Calculated properties

Formula; Symmetry; System; Method; Remark; Result; measured
moschelite (HgI); I4/mmm; -0.75% uniaxial strain along [100]; rev-vdW-DF2; -; volume per atom 36.0 Å3/atom; unstrained HgI (I4/mmm): volume = 35.39 Å³/atom (diffraction)
HfTi3AlN3; P-3m1; -; DFT (LDA); -; calculated E_g 0.00 eV; -
PbRuO3; Imma; -; DFT-PBE; -; net magnetic moment μ 0.24 μB/atom; -
hexagonal perovskite CsMgCl3; -; (0001) biaxial strain, ε_∥ = +1%, ε_⊥ = 0; DFT-PBE; -; "total energy per atom referenced to zero strain 0.300 meV/atom; direction-averaged in-plane stress σ_ip (positive for tension) 0.286 GPa"; -
CdSiCS; P3m1; under uniaxial strain of -0.5% in the [0001] direction; DFT-PBE; -; volume per atom 15.9 Å3/atom; -
LaScO3; I4/mcm; at a pressure of 7.5 GPa; SevenNet-0+D3(BJ) (machine-learned potential); -; volume per atom 12.6 Å3/atom; LaScO3 (Pnma) at ambient pressure: volume = 13.31 Å³/atom (diffraction)
BiSbSTe2; R3m; -; DFT (LDA); -; volume per atom 28.6 Å3/atom; -
Sr2ZrTiO6; P4/mcc; +3% biaxial strain in the (001) plane; rigid-ion Morse (force field); doubtful; volume per atom 13.7 Å3/atom; -